Simulation summary

* orthorhombic CdSr<sub>2</sub>As<sub>2</sub> (Cmc2<sub>1</sub>, no. 36): r²SCAN+rVV10 modulus of rigidity (G) 28 GPa, modulus of elasticity in tension 69 GPa
* monoclinic CdAg<sub>2</sub>SiS<sub>4</sub> (Pc, no. 7): DFT-r2SCAN modulus of rigidity (G) 16 GPa, modulus of elasticity in tension 44 GPa
* monoclinic ordered Mg<sub>0.8</sub>Zn<sub>0.2</sub>S (P2/m, no. 10): r²SCAN+rVV10 modulus of rigidity (G) 45 GPa, modulus of elasticity in tension 112 GPa
* monoclinic VNb<sub>31</sub>Ge<sub>15</sub>B (Cm, no. 8): DFT-r2SCAN modulus of rigidity (G) 102 GPa, modulus of elasticity in tension 259 GPa
* rhombohedral NaSb<sub>2</sub>Te<sub>2</sub> (R-3m, no. 166): r²SCAN+rVV10 modulus of rigidity (G) 23 GPa, modulus of elasticity in tension 57 GPa
* CsCl-type iron rhodium: DFT-r2SCAN modulus of rigidity (G) 86 GPa, modulus of elasticity in tension 229 GPa [experiment: Young's modulus = 170 GPa (measured Young's modulus)]
* antiperovskite ZnNi<sub>3</sub>N: DFT-r2SCAN modulus of rigidity (G) 77 GPa, modulus of elasticity in tension 206 GPa
* Mg3Cd2Be5Te10 (P1): r²SCAN+rVV10 modulus of rigidity (G) 23 GPa, modulus of elasticity in tension 59 GPa
* orthorhombic cesium ferrate (Cs<sub>2</sub>FeO<sub>4</sub>) (Pnma, no. 62): r²SCAN+U modulus of rigidity (G) 12 GPa, modulus of elasticity in tension 32 GPa
* rhombohedral AlCu<sub>2</sub>Ba (R-3m, no. 166): DFT-r2SCAN modulus of rigidity (G) 22 GPa, modulus of elasticity in tension 59 GPa
* cubic Nb<sub>3</sub>Zr<sub>13</sub>N<sub>16</sub> (Pm-3m, no. 221): DFT-PBEsol modulus of rigidity (G) 156 GPa, modulus of elasticity in tension 395 GPa
* triclinic Mo<sub>6</sub>SrLi<sub>2</sub>Se<sub>6</sub>S<sub>2</sub> (P1, no. 1): r²SCAN+rVV10 modulus of rigidity (G) 34 GPa, modulus of elasticity in tension 87 GPa
* rhombohedral Tc<sub>2</sub>Ti<sub>2</sub>O<sub>11</sub> (R-3m, no. 166): r²SCAN+rVV10 modulus of rigidity (G) 28 GPa, modulus of elasticity in tension 68 GPa
* cubic Al<sub>3</sub>Th<sub>4</sub> (I-43d, no. 220): r²SCAN+rVV10 modulus of rigidity (G) 25 GPa, modulus of elasticity in tension 66 GPa
* monoclinic HfThSc<sub>3</sub>CN<sub>4</sub> (C2/m, no. 12): DFT-r2SCAN modulus of rigidity (G) 114 GPa, modulus of elasticity in tension 282 GPa
* rhombohedral PdSrF<sub>6</sub> (R-3, no. 148): r²SCAN+rVV10 modulus of rigidity (G) 9 GPa, modulus of elasticity in tension 24 GPa
* cubic TaAlPb<sub>2</sub>O<sub>6</sub> (Fm-3m, no. 225): DFT-r2SCAN modulus of rigidity (G) 101 GPa, modulus of elasticity in tension 257 GPa
* monoclinic Ti<sub>3</sub>K<sub>2</sub>O<sub>6</sub> (P2<sub>1</sub>/m, no. 11): DFT-r2SCAN modulus of rigidity (G) 39 GPa, modulus of elasticity in tension 101 GPa
* tetragonal Al<sub>3</sub>In<sub>4</sub>LiAs<sub>6</sub>Te<sub>2</sub> (P-4m2, no. 115): r²SCAN+rVV10 modulus of rigidity (G) 24 GPa, modulus of elasticity in tension 63 GPa
* tetragonal GaMnN<sub>2</sub> (I-42d, no. 122): DFT-r2SCAN modulus of rigidity (G) 59 GPa, modulus of elasticity in tension 159 GPa
* rhombohedral Nb<sub>3</sub>TiO<sub>6</sub> (R-3, no. 148): DFT-r2SCAN modulus of rigidity (G) 79 GPa, modulus of elasticity in tension 205 GPa
* tetragonal Bi<sub>4</sub>Zn<sub>3</sub>RhHf<sub>10</sub>Cs (P4mm, no. 99): DFT-r2SCAN modulus of rigidity (G) 25 GPa, modulus of elasticity in tension 64 GPa
* triclinic In<sub>3</sub>Bi<sub>2</sub>O<sub>5</sub>F<sub>5</sub> (P-1, no. 2): DFT-r2SCAN modulus of rigidity (G) 42 GPa, modulus of elasticity in tension 111 GPa
* orthorhombic Rh<sub>2</sub>GeAs (Pmn2<sub>1</sub>, no. 31): DFT-r2SCAN modulus of rigidity (G) 84 GPa, modulus of elasticity in tension 218 GPa